Calculated properties

According to PET-OMat-S (machine-learned potential), an isolated sheet of VSnSe4 (-0.75% biaxial strain in its plane) has an energy relative to the unstrained structure of 0.972 meV per atom and a mean in-plane 2D stress (positive = tensile) of -0.534 N/m.

According to PBE, rock-salt hafnium(III) nitride has an elastic constant C44 of 118.3 GPa, a Poisson's ratio (Hill) of 0.255, an aggregate compressional wave velocity V_P of 5.912 km s⁻¹, a shear sound speed (polycrystalline) of 3.389 km s⁻¹ and a θ_D from elastic constants of 492.4 K. In experiments on it, the C44 is 150 GPa (295 K, neutron scattering), the Poisson's ratio is 0.28 (sound velocity) and the Debye temperature is 421 K (B1, calorimetric, computed per mole of metal atoms, not per mole of all atoms, low-temperature specific heat).

According to PBEsol, spinel cadmium thiochromite (spins ferromagnetic) has a theoretical E_g of 0.21 eV. In experiments on CdCr2S4 (spinel, Fd-3m), the optical gap is 1.6 eV (298 K).

At the PBE level, kappa-aluminium oxide (+2.4% biaxial strain in the (010) plane) shows a m_e* of 0.35 m_0.

At the PBEsol level, TiTaC2 in P4/mmm (on the lattice of ZrTaC2) shows a theoretical E_g of 0.00 eV.

According to r2SCAN, Ta2NbC3 in P-6m2 has a mean atomic volume of 13.1 Å3/atom.

According to PBEsol, Sr2HfSnO6 in Fm-3m has a m_e* of 0.34 m_0.

According to PBEsol, Bi2O2Se in I4/mmm (-1.5% uniaxial strain along [001]) has a mean atomic volume of 18.1 Å3/atom. In experiments on unstrained Bi2O2Se (I4/mmm), the volume is 18.49 Å³/atom (diffraction).

At the r2SCAN level, HfAg5Sn2 in Pmm2 (-1% biaxial strain in the (100) plane) shows a distance from hafnium to the furthest atom in its first coordination sphere of 3.237 angstrom and a relative change in the (100) interplanar spacing of 0.969 %.

At the SevenNet-0 (machine-learned potential) level, ZrTi5N6 in C2/m shows an enthalpy of formation of -1.75 eV atom⁻¹.

At the HSE06@PBE level, Sr2AgGaO4 in P4/mmm shows a theoretical lowest direct band-gap energy E_dir of 3.249 eV.

According to PBE, CaH2 in P4/nmm (at 16 GPa) has a theoretical E_g of 2.71 eV.

According to GFN1-xTB (tight binding), Ga5AlP5As in Cm (remark: without LO-TO splitting) has a highest optical phonon frequency at Γ of 387 1/cm.

According to MACE-MPA-0 (machine-learned potential), La2LuAlO6 in P4/mmm has a mean atomic volume of 13.1 Å3/atom.

According to r2SCAN, NbTa5IrPt in Pmm2 (on the lattice of NbMo5IrPt) has a theoretical E_g of 0.00 eV.

According to PBE, In2GaAs3 in P3m1 has a bulk modulus B_0 of 51 GPa.